Simulation summary

Task: estimate the GGA-PBE result for MgCd2Zn3S3Se3 [No. 157].
Answer: volumetric mass density 4.443 g/cm^3, average nearest-neighbor distance 2.474 angstrom, lattice parameter a 7.042 angstrom, c-axis lattice parameter 6.774 angstrom, mean Mg–neighbor distance (4 nearest neighbors) 2.509 angstrom and mean Cd–neighbor distance (4 nearest neighbors) 2.602 angstrom

Task: estimate the r²SCAN result for TaFe3 [No. 225].
Answer: average volume per atom 13 Å³ per atom

Q: What does PET-MAD-S 1.6 (machine-learned potential) give for the (010) surface of Cd3SSeTe [Imm2] (8.9 Å film)?
A: The surface energy γ is 0.3 J/m^2.

In the lab, SiO2 (P42/mnm) shows a refractive index of 1.812 (crystalline, 6-coordinated Si, at 589 nm, mean over crystal directions if anisotropic) and a size of the birefringence of 0.027 (stishovite, at 589 nm). In the lab, SiO2 (amorphous) shows an electronic permittivity of 2.15 (high-frequency dielectric constant).
Q: What does GGA-PBEsol give for stishovite (silica)?
A: The average ε_∞ is 3.466, the polarization-averaged long-wavelength refractive index is 1.862 and the double refraction (n_e − n_o) is 0.048.

Q: What does PET-OMAD-S (machine-learned potential) give for the (001) surface of rock-salt YSb [Fm-3m] (9.3 Å film)?
A: The surface energy γ is 0.6 J/m^2.

Q: What does PBE+D3(BJ) give for ZnGeBr6 [No. 146] (remark: doubtful)?
A: The m_h* (harmonic average over directions) is 1.151 m_e.

Q: What does PET-MAD-S 1.6 (machine-learned potential) give for Mg3SSeTe [Imm2]?
A: The formation energy per atom is -1.4 eV per atom.

Task: estimate the r²SCAN result for the CsCl-type AlRu (110) surface (6.4 Å film).
Answer: vacuum work function 4.8 eV

Q: What does GGA-PBEsol give for the cubic magnesium germanide (311) surface (9.6 Å film)?
A: The vacuum work function is 4.0 eV.

Measurements on bulk Tl (P63/mmc) find a band gap of 0 eV (a metal, no gap).
Q: What does WC give for the alpha-thallium (11-20) surface (6.9 Å film)?
A: The calculated E_g is 0.0 eV.

As measured, LiO (P63/mmc) has an optical gap of 3.0 eV (powder, 295 K, UV/Vis diffuse reflectance).
Task: estimate the GGA-PBE result for hexagonal lithium peroxide [No. 194].
Answer: calculated largest gap near E_F 2.059 eV and calculated energy separation between the highest filled and lowest empty states 2.059 eV

Q: What does HSE06@PBE give for a nanosheet of ordered GeS0.5Se0.5 [No. 11] (1 layer)?
A: The CBM depth below vacuum is 3.1 eV.

Task: estimate the PBE0@PBE result for a sheet of SnSSe [P3m1] (4 layers).
Answer: calculated lowest direct band-gap energy E_dir 2.363 eV

Q: What does GGA-PBEsol give for the KIn2Ga2 (100) surface [No. 139] (6.9 Å film) (remark: doubtful)?
A: The average DOS within approximately ±0.2 eV of the Fermi level is 0.465 states/eV per atom.

Task: estimate the GGA-PBEsol result for Cs3RbF4 [Pm-3m].
Answer: lattice parameter a 5.884 angstrom

Q: What does GGA-PBEsol give for the SrSnSe2 (11-20) surface [No. 166] (8.8 Å film)?
A: The calculated E_g is 1.5 eV.